| compound | space group | system | functional | V/N [Å^3/atom] | lab value |
|---|---|---|---|---|---|
| antiperovskite Ca3SnO | Pm-3m | +1.5% biaxial strain in the (001) plane | PBE | 23.1 | unstrained Ca3SnO (Pm-3m): volume = 22.59 Å³/atom (diffraction) |
| B<sub>8</sub>N<sub>6</sub>PAs | Pmm2 | P = 1.5 GPa | GFN1-xTB (tight binding) | 9.7 | - |
| CoAg | Cmmm | - | PET-OMat-S (machine-learned potential) | 14.7 | - |
| AgAlSSe | R3m | under biaxial strain of +1.5% in the (0001) plane | PET-OMAD-S+D3(BJ) (machine-learned potential) | 22.4 | - |
| spinel Co<sub>3</sub>O<sub>4</sub> | - | - | LDA | 8.8 | volume = 9.37 Å³/atom (diffraction) |
| CrMnO4 | P21/m | -0.8% uniaxial strain along [001] | MACE-MPA-0 (machine-learned potential) | 10.6 | unstrained CrMnO4 (Cmcm): volume = 12.84 Å³/atom (298 K, diffraction) |
| WMo<sub>2</sub>C<sub>3</sub> | P-6m2 | -1% strain applied along the [1-100] axis | PET-MAD-S 1.6 (machine-learned potential) | 10.4 | - |
| Cd<sub>3</sub>HgSe<sub>4</sub> | Pm | - | MACE-MPA-0 (machine-learned potential) | 30.5 | - |